When rhombohedral ordered MnSi0.25Ge0.75 [R3] is calculated with PET-OMat-S (machine-learned potential), the Hill shear modulus is 85.61 GPa, the Hill Young's modulus EH is 204.5 GPa, the second-order elastic constant C11 is 228.7 GPa, the second-order elastic constant C12 is 56.90 GPa, the second-order elastic constant C13 is 50.15 GPa and the second-order elastic constant C33 is 231.4 GPa.
We ran MACE-MPA-0+D3(BJ) (machine-learned potential) on monoclinic Bi4OSe4Te [Cm] and found that its Hill shear modulus is 12.27 GPa and its Hill Young's modulus EH is 31.64 GPa.
When tetragonal TiCaBaO4 [I4mm] is calculated with rigid-ion Morse (force field), the Hill shear modulus is 44.39 GPa, the Hill Young's modulus EH is 116.9 GPa, the second-order elastic constant C11 is 172.0 GPa, the second-order elastic constant C12 is 77.42 GPa, the second-order elastic constant C13 is 71.82 GPa and the second-order elastic constant C33 is 173.9 GPa.
We ran PET-OMAD-S (machine-learned potential) on Na2Cd3Te4 [P-43m] and found that its Hill shear modulus is 7.51 GPa, its Hill Young's modulus EH is 20.72 GPa, its second-order elastic constant C11 is 39.60 GPa, its second-order elastic constant C12 is 23.21 GPa and its second-order elastic constant C44 is 7.08 GPa.
Experiment gives C (Fd-3m) a shear modulus of 532.6 GPa (diamond, single crystal, GHz-ultrasonic interferometry), a Young's modulus of 1000 GPa (diamond), a C11 of 1076 GPa (diamond, single crystal, 298 K, adiabatic), a C12 of 125.2 GPa (diamond) and a C44 of 550 GPa (diamond, single crystal, 298 K). When cubic carbon (C) [Fd-3m] is calculated with GGA-PBEsol, the Hill shear modulus is 528.6 GPa, the Hill Young's modulus EH is 1139 GPa, the second-order elastic constant C11 is 1069 GPa, the second-order elastic constant C12 is 138.9 GPa and the second-order elastic constant C44 is 575.8 GPa.
We ran SevenNet-l3i5+D3(BJ) (machine-learned potential) on Zn4GeSiO8 [I-4] and found that its Hill shear modulus is 39.56 GPa, its Hill Young's modulus EH is 107.3 GPa, its second-order elastic constant C11 is 150.7 GPa, its second-order elastic constant C12 is 109.6 GPa, its second-order elastic constant C13 is 109.4 GPa and its second-order elastic constant C33 is 166.4 GPa.
We ran MACE-MPA-0 (machine-learned potential) on PtNi3 [Pm-3m] (on the lattice of MnNi3) and found that its Hill shear modulus is 124.2 GPa, its Hill Young's modulus EH is 329.6 GPa, its second-order elastic constant C11 is 422.8 GPa, its second-order elastic constant C12 is 263.1 GPa and its second-order elastic constant C44 is 167.1 GPa.
We ran SevenNet-0 (machine-learned potential) on tetragonal Ni2Co2RuSi10 [I4mm] and found that its Hill shear modulus is 16.84 GPa, its Hill Young's modulus EH is 48.72 GPa, its second-order elastic constant C11 is 170.9 GPa, its second-order elastic constant C12 is 131.0 GPa, its second-order elastic constant C13 is 148.2 GPa and its second-order elastic constant C33 is 177.3 GPa.
When orthorhombic Sn2Ce3Ca3 [Pmmm] is calculated with PET-OMat-S (machine-learned potential), the Hill shear modulus is 23.41 GPa and the Hill Young's modulus EH is 56.39 GPa.
We ran PBE+D3(BJ) on β-indium(II) selenide [P6_3/mmc] and found that its Hill shear modulus is 13.79 GPa, its Hill Young's modulus EH is 35.25 GPa, its second-order elastic constant C11 is 61.78 GPa, its second-order elastic constant C12 is 20.67 GPa and its second-order elastic constant C13 is 11.86 GPa.
When AgBiF4 [R-3m] is calculated with PET-MAD-S 1.6+D3(BJ) (machine-learned potential), the Hill shear modulus is 25.83 GPa, the Hill Young's modulus EH is 69.17 GPa, the second-order elastic constant C11 is 132.0 GPa, the second-order elastic constant C12 is 62.36 GPa, the second-order elastic constant C13 is 49.13 GPa and the second-order elastic constant C33 is 83.12 GPa.
When tetragonal PdPtSi2 [P4/mmm] is calculated with PET-OMat-S (machine-learned potential), the Hill shear modulus is 6.71 GPa, the Hill Young's modulus EH is 19.88 GPa, the Poisson's ratio (Voigt–Reuss–Hill average) is 0.481, the longitudinal wave velocity of the polycrystalline aggregate is 4.189 km s⁻¹, the transverse elastic wave velocity in the polycrystal is 0.807 km s⁻¹ and the θD from the mean sound velocity is 112.9 K.